Calculated properties

## InAlPAs in Pmn21, (100) surface, 6.1 Å film
r2SCAN results
calculated direct band gap: 0.981 eV

## LiCaSb in Pnma, (001) surface, 8.2 Å film
HSE12 results
calculated direct band gap: 1.523 eV

## ZrTiO4 in P-421m, (100) surface, 7.1 Å film
GW (G₀W₀@r²SCAN) results
calculated direct band gap: 5.156 eV
experiment: bulk ZrTiO4 (alloy, Pbcn): band gap = 3.65 eV (diffuse reflectance at room temperature)

## Cl4 Hg1 In2 Pb1 in C2/m, (010) surface, 8.7-Å-thick slab
HSE06 results
calculated direct band gap: 2.990 eV

## InAlBSb3 in Imm2
HSE06 results
remark: doubtful
calculated direct band gap: 0.233 eV

## ordered Rb₂S₀.₅Se₀.₅ in P4/mmm
HSE06 results
calculated direct band gap: 2.761 eV

## ordered AlP₀.₆As₀.₄ in C2
HSE06 results
calculated direct band gap: 2.608 eV
hole effective mass (harmonic mean over directions): 0.311 m₀

## Sn4GeTe5 in I4, (100) surface, 9.8 Å film
HSE06 results
calculated direct band gap: 1.130 eV

## ordered Ga₀.₈Al₀.₂As in I4̄
PBEsol results
calculated direct band gap: 0.695 eV
experiment: Ga0.8Al0.2As (alloy, F-43m): band gap = 1.7 eV (film, host layers of quantum well solar cell)

## Ga1 O1 in P4₁2₁2
HSE06 results
calculated direct band gap: 4.918 eV

## Br2 Ca1 Hg1 in R3̄m
HSE06 results
calculated direct band gap: 4.055 eV
hole effective mass (harmonic mean over directions): 1.418 m₀

## In5NP2As2 in Cm, (010) surface, 4.1 Å film
HSE06 results
calculated direct band gap: 2.405 eV